Simulation summary

Q: What does DFT-r2SCAN give for Cu9Fe9S16 in P-42m?
A: The volume is 17.4 Å³/atom.
When Cu9Fe9S16 (P-42m) is measured, the volume is 17.74 Å³/atom (diffraction).

Task: estimate the r²SCAN+rVV10 result for orthorhombic Ca4N2S in Cmcm, no. 63.
Answer: volume 18.7 Å³/atom

Q: What does DFT-r2SCAN give for trigonal ScZr2N3 (scandium zirconium nitride) in P-3m1, no. 164?
A: The volume is 11.8 Å³/atom.

Q: What does r²SCAN+U give for Mo4O11 in Pc?
A: The volume is 15.4 Å³/atom.
Experiment gives Mo4O11 (Pna21) a volume of 15.03 Å³/atom (diffraction).

Q: What does r²SCAN+U give for MgMnF5 in C2/c?
A: The volume is 12.1 Å³/atom.

Task: estimate the DFT-HSE06 result for rhombohedral CuFeO3 (copper iron oxide) in R-3, no. 148.
Answer: volume 9.7 Å³/atom

Task: estimate the r²SCANh result for wurtzite-derived Mg2SbN3.
Answer: volume 13.4 Å³/atom

Q: What does r²SCAN+rVV10 give for monoclinic strontium hypophosphite in C2/c, no. 15?
A: The volume is 12.0 Å³/atom.
In experiments on it, the volume is 12.49 Å³/atom (293 K, diffraction).

Task: estimate the r²SCAN+rVV10 result for tetragonal Ag2BeSnTe4 (silver beryllium tin telluride) in I-4, no. 82.
Answer: volume 29.8 Å³/atom

Task: estimate the DFT-r2SCAN result for rhombohedral intermetallic Pt3In4 in R-3m, no. 166.
Answer: volume 21.1 Å³/atom

Task: estimate the DFT-r2SCAN result for orthorhombic potassium metaphosphate in Pnma, no. 62.
Answer: volume 16.1 Å³/atom
In the lab, it shows a volume of 17.11 Å³/atom (diffraction).

Q: What does DFT-r2SCAN give for tetragonal intermetallic Ti3Mn2In in P4/mmm, no. 123?
A: The volume is 15.0 Å³/atom.

Q: What does r²SCAN+rVV10 give for tetragonal CaAg2SnS4 (calcium silver tin sulfide) in I-42m, no. 121?
A: The volume is 25.1 Å³/atom.

Task: estimate the DFT-r2SCAN result for trigonal Ba3Si6O12N2 in P-3, no. 147.
Answer: volume 13.8 Å³/atom

Q: What does r²SCAN+U give for trigonal CaNi2F6 (calcium nickel fluoride) in P-31m, no. 162?
A: The volume is 12.7 Å³/atom.

Task: estimate the DFT-r2SCAN result for trigonal intermetallic HfTaFe4 in P-3m1, no. 164.
Answer: volume 14.0 Å³/atom

Q: What does r²SCAN+U give for monoclinic SrCoF5 (strontium cobalt fluoride) in P21/c, no. 14?
A: The volume is 13.1 Å³/atom.

Task: estimate the r²SCAN+rVV10 result for Ag2GaBSe4 in P1.
Answer: volume 21.4 Å³/atom

Q: What does DFT-r2SCAN give for tetragonal Rb2AlH5 (rubidium aluminum hydride) in P4/mmm, no. 123?
A: The volume is 17.4 Å³/atom.

Q: What does r²SCAN+U give for perovskite rubidium manganese fluoride?
A: The volume is 15.3 Å³/atom.

Q: What does DFT-r2SCAN give for orthorhombic Ti4N (titanium nitride) in Cmmm, no. 65?
A: The volume is 14.6 Å³/atom.

Q: What does r²SCAN+rVV10 give for orthorhombic aluminum oxyhydroxide in Cmc21, no. 36?
A: The volume is 7.9 Å³/atom.
In the lab, it shows a volume of 8.16 Å³/atom (diffraction).

Task: estimate the r²SCAN+rVV10 result for Sr3PN in Pm-3m.
Answer: volume 25.4 Å³/atom

Task: estimate the DFT-r2SCAN result for tetragonal AgMg2GaS4 (silver magnesium gallium sulfide) in I-42m, no. 121.
Answer: volume 22.1 Å³/atom

Q: What does r²SCAN+U give for karrooite (magnesium dititanate) in Cmcm, no. 63?
A: The volume is 11.4 Å³/atom.
As measured, it has a volume of 11.37 Å³/atom (diffraction).

Q: What does r²SCAN+rVV10 give for triclinic RbSnS3 (rubidium tin sulfide) in P-1, no. 2?
A: The volume is 28.1 Å³/atom.

Q: What does DFT-r2SCAN give for orthorhombic TiMoN2 (titanium molybdenum nitride) in Pnma, no. 62?
A: The volume is 9.9 Å³/atom.

Q: What does r²SCAN+U give for tetragonal CuCrTeO6 in P42nm, no. 102?
A: The volume is 10.3 Å³/atom.

Q: What does r²SCAN+rVV10 give for tetragonal NaGaTe2 (sodium gallium telluride) in I4/mcm, no. 140?
A: The volume is 28.3 Å³/atom.

Task: estimate the r²SCANh result for orthorhombic KCo2Se3 (potassium cobalt selenide) in Cmcm, no. 63.
Answer: volume 25.2 Å³/atom

Q: What does DFT-HSE06 give for orthorhombic Ag2NiCl4 (silver nickel chloride) in Cmmm, no. 65?
A: The volume is 23.6 Å³/atom.

Task: estimate the DFT-r2SCAN result for tetragonal intermetallic Co4Pt3 in I4/mmm, no. 139.
Answer: volume 12.9 Å³/atom